- ZrS2O6 (P-3m1, #164), keeping the ZrSe2O6 lattice: HSE06+D3 (remark: doubtful: it relaxed to a cell whose proportions differ from the given one's by over 8%) calculated band gap 4.56 eV
- SiO2 (Fd-3m), +1.5% uniaxial strain along [111]: PBE0@PBE calculated band gap 7.90 eV [experiment: unstrained SiO2 (quartz, P3121): band gap 9.0 eV (approximate)]
- Ca3NbAu4 (P4/mmm): LDA calculated band gap 0.00 eV
- LiNbIrAl (P-42m), -0.8% biaxial strain in the (100) plane: HSEsol calculated band gap 0.00 eV
- Ni3Ag2Ga (Cmmm, #65): LDA calculated band gap 0.00 eV
- Ca2Ti2As2OCl2 (I4/mmm, #139), (001) plane strained biaxially by +1.5%: MS-B86bl calculated band gap 0.00 eV
- AuSbO2 (C2/m): HSE06 calculated band gap 2.43 eV
- Fe2As2O7 (P21/c, #14): HSE06 (remark: doubtful) calculated band gap 1.36 eV
- ordered Ti2IrSi1.5Ge0.5 (Amm2, #38): HSE12+SOC calculated band gap 0.00 eV
- LaCuAuGe2 (I-4m2, #119): PBEsol+D3(BJ) calculated band gap 0.00 eV
- In2BiSb (P21/m, #11): r2SCAN (remark: doubtful: it relaxed to a cell whose proportions differ from the given one's by over 8%) calculated band gap 0.00 eV
- NaPbMnH6 (F-43m, #216): r2SCAN calculated band gap 0.00 eV
- α-carbon tetrafluoride, at p = 0.5 GPa: DSH calculated band gap 17.55 eV
- Pt4Au2Ag3 (C2/m, #12): HSE06 calculated band gap 0.00 eV
- MnNiV2O7 (C2, #5), -3% strain applied along the [001] axis: HSE06 (remark: not the ground state; doubtful: it relaxed to a cell whose proportions differ from the given one's by over 8%) calculated band gap 3.16 eV
- δ-SnAu (P63/mmc, #194): HSE12 calculated band gap 0.00 eV [experiment: band gap 0 eV (B8_1, a metal, no gap)]
- TiRuAs (P-62m, #189), keeping the TiFeAs lattice: PBEsol+DMFT calculated band gap 0.00 eV
- C2As2F12N2Te4 (P21/c, #14): HSE06+D3(BJ) calculated band gap 2.16 eV
- TaTiVMo5 (I4mm, #107): HSE06 calculated band gap 0.00 eV
- GaAl2B2As5 (R3m, #160): HSE06 calculated band gap 1.11 eV
- HfNi2Ru4Zn (Amm2, #38), (001) plane strained biaxially by -1.5%: HSEsol calculated band gap 0.00 eV
- GaCuO2 (R-3m, #166), keeping the AuCuO2 lattice: HSE06 calculated band gap 0.90 eV [experiment: unstrained GaCuO2 (phase not stated): optical gap 3.6 eV (direct absorption edge, at F and L points)]
- BaMgSn2O6 (R3, #146): DD-RSH-CAM calculated band gap 4.94 eV
- HfPt6Ge6 (P6/mmm, #191), keeping the HfCo6Ge6 lattice: PBEsol calculated band gap 0.00 eV
- ordered SrCaMg0.5Cd0.5P2 (Cm, #8), -1% strain applied along the [100] axis: PBEsol calculated band gap 1.01 eV
- C4Cl3CoO4Ge (R3, #146): HSE06+D3(BJ) calculated band gap 4.63 eV
- Y4TiP5 (I4/m, #87): HSE06 calculated band gap 0.00 eV
- Ge3Cl4Br2 (P-3m1, #164): HSE06 calculated band gap 3.27 eV
- chalcopyrite-type zinc tin antimonide, -1.5% strain applied along the [100] axis: HISS calculated band gap 0.85 eV [experiment: unstrained ZnSnSb2 (chalcopyrite, I-42d): band gap 0.4 eV]
- Sc4Pd2AgIn (R-3m, #166), (11-20) plane strained biaxially by -0.5%: r2SCAN calculated band gap 0.00 eV
- famatinite Cu3SbS4: HSE06 (remark: doubtful) calculated band gap 0.48 eV [experiment: band gap 0.74 eV (famatinite, 298 K)]
- Sc2VPO8 (I-4m2): HSE06 calculated band gap 4.53 eV [experiment: ScV0.5P0.5O4 (alloy, I41/amd): band gap 3.46 eV (295 K, diffuse reflectance)]